{"compound": "SrLa2O4", "space_group": "Fd-3m", "method": "DFT-HSE06", "theoretical lowest direct bandgap [eV]": 5.16, "density [g cm⁻³]": 5.23, "energy relative to the most stable decomposition products [meV atom⁻¹]": 61}
{"compound": "In3AlAs4", "space_group": "P-43m", "method": "DFT-HSE06", "theoretical lowest direct bandgap [eV]": 1.03, "theoretical SOC-corrected band gap [eV]": 0.91}
{"compound": "Ca3Nb4O12F2", "space_group": "R-3m", "method": "DFT-HSE06", "theoretical lowest direct bandgap [eV]": 4.53, "theoretical SOC-corrected band gap [eV]": 4.19}
{"compound": "CdSc2O4", "space_group": "Fd-3m", "method": "DFT-HSE06", "theoretical lowest direct bandgap [eV]": 4.49, "theoretical SOC-corrected band gap [eV]": 4.48}
{"compound": "scheelite-type SrMoO4", "method": "DFT-HSE06", "theoretical lowest direct bandgap [eV]": 5.22}
{"compound": "Sr3Al2O6", "space_group": "R-3", "method": "DFT-HSE06", "theoretical lowest direct bandgap [eV]": 4.93, "measured": "Sr3Al2O6 (Pa-3): band gap = 6.3 eV"}
{"compound": "In7TaSe20", "space_group": "P1", "method": "DFT-HSE06", "theoretical lowest direct bandgap [eV]": 1.51}
{"compound": "Zn2VO4", "space_group": "P4122", "method": "DFT-r2SCAN", "theoretical lowest direct bandgap [eV]": 0.46}
{"compound": "GaSiO3", "space_group": "P-31m", "method": "DFT-PBEsol", "theoretical lowest direct bandgap [eV]": 3.75}
{"compound": "PbFeV5O11", "space_group": "Cmc21", "method": "r²SCAN+U", "theoretical lowest direct bandgap [eV]": 0.38}
{"compound": "Ba4DyO(BO3)3", "space_group": "Cm", "method": "DFT-HSE06", "remark": "4f levels left out", "theoretical lowest direct bandgap [eV]": 5.58}
{"compound": "Tl6PbI8", "space_group": "Fm-3m", "method": "r²SCANh", "theoretical lowest direct bandgap [eV]": 3.02, "theoretical SOC-corrected band gap [eV]": 2.62, "density [g cm⁻³]": 5.84, "energy relative to the most stable decomposition products [meV atom⁻¹]": 7}
{"compound": "CuAu-ordered InGaP2", "method": "HSEsol", "theoretical lowest direct bandgap [eV]": 1.81, "theoretical SOC-corrected band gap [eV]": 1.77, "density [g cm⁻³]": 4.58, "energy relative to the most stable decomposition products [meV atom⁻¹]": 26, "measured": "InGaP2 (phase not stated): band gap = 1.83 eV (p-type); InGaP2 (alloy, F-43m): band gap = 1.9 eV (295 K)"}
{"compound": "Cs2Mg3SnP4", "space_group": "Ibam", "method": "DFT-HSE06", "theoretical lowest direct bandgap [eV]": 2.19, "theoretical SOC-corrected band gap [eV]": 2.19}
{"compound": "Na3AlP2", "space_group": "Ibam", "method": "DFT-HSE06", "theoretical lowest direct bandgap [eV]": 2.43}
{"compound": "CaNbO4", "space_group": "P21/c", "method": "DFT-HSE06", "theoretical lowest direct bandgap [eV]": 4.32, "theoretical SOC-corrected band gap [eV]": 4.22, "density [g cm⁻³]": 4.44, "energy relative to the most stable decomposition products [meV atom⁻¹]": 93}